How well do first-principles methods describe SrAuSb (P63/mmc)?

Volume
- calculated, r²SCAN+rVV10: 27.68 Å³/atom
- calculated, r²SCAN: 28.27 Å³/atom
- calculated, PBEsol: 27.29 Å³/atom
- calculated, N12: 27.32 Å³/atom
- calculated, HISS: 28.12 Å³/atom
- calculated, optB88-vdW: 28.4 Å³/atom
- calculated, LDA: 26.4 Å³/atom
- calculated, HSE06: 28.26 Å³/atom
- calculated, PET-OMat-S (machine-learned potential): 28.96 Å³/atom
- calculated, PET-OMAD-S (machine-learned potential): 27.23 Å³/atom
- lab: 27.40 Å³/atom (diffraction)

Lattice constant c
- calculated, PBEsol: 8.629 Å
- calculated, r²SCAN: 8.796 Å
- lab: 8.696 Å (diffraction)
- lab: 8.696 Å (single crystal, powder XRD)

Lattice constant a
- calculated, PBEsol: 4.684 Å
- calculated, r²SCAN: 4.72 Å
- lab: 4.672 Å (diffraction)
- lab: 4.677 Å (single crystal, powder XRD)